Simulation summary

MgBe₂As₂ (space group P3̄m1), in the MgBe₂P₂ lattice; PBEsol+D3 (remark: doubtful); C44: 32.32 GPa; ν (Hill average): 0.310; vL (polycrystal): 6.641 km s⁻¹; transverse wave speed cT in a polycrystalline solid: 3.482 km s⁻¹; ΘD (elastic): 483.6 K
BiSbSeTe2, sheet; PBEsol (remark: doubtful); VBM depth below vacuum: 5.2 eV
WN₂ (space group P6₃/mmc), uniaxial strain ε = -2.4% along [0001]; PBE0@PBE; calculated Eg (direct): 2.624 eV
MnFe₂Co₂ (space group Imm2); MEAM (force field); mean atomic volume: 12 Å^3/atom
Rh2O3(III)-type In₂O₃, +0.75% shear deformation between [100] and [001]; r2SCAN; me*: 0.18 m_0; vs measured: unstrained In2O3 (Ia-3): electron mass 0.3 m_e (density-of-states)
NaBaSnBiO₆ (space group F4̄3m); WC; calculated bandgap: 0.0 eV
α-Sn₂P₂O₇, -1.5% equibiaxial strain in (001); PBE0@PBE; calculated bandgap: 4.9 eV
ThCo₃ (space group R3̄m), +0.5% equibiaxial strain in (0001); PBEsol; net magnetization: 0.2 Bohr magnetons per atom
H₂HgSiO₄ (space group Pmc2₁); MACE-MPA-0 (machine-learned potential); formation energy from the elements: -1.4 eV per atom
SrAl₂TiO₆ (space group I4̄2m); r2SCAN; formation energy from the elements: -3.1 eV per atom
wurtzite BN, pressurized to 8 GPa; PET-MAD-S 1.6 (machine-learned potential); mean atomic volume: 6 Å^3/atom; vs measured: BN (F-43m) at ambient pressure: volume 5.91 Å³/atom (diffraction)
TaW₂Mo₃ (space group Pm); EAM (force field); mean atomic volume: 16 Å^3/atom
MgCdZnO₃ (space group Cm), pressurized to 12 GPa; PBEsol; longest Mg–neighbour distance in the first coordination sphere: 1.915 angstrom; volume strain εV: -7.890 %
Mo2SeTe3 (space group P-6m2), -1% biaxial strain in the (0001) plane; PBE; calculated Eg (direct): 0.667 eV
Ru₇Co (space group Pmmm), +0.8% equibiaxial strain in (001); PBE; mean atomic volume: 14 Å^3/atom
Lu₂ScGa₉ (space group P3̄m1); PW91; density of states within about 0.4 eV of the Fermi energy: 0.371 states/eV per atom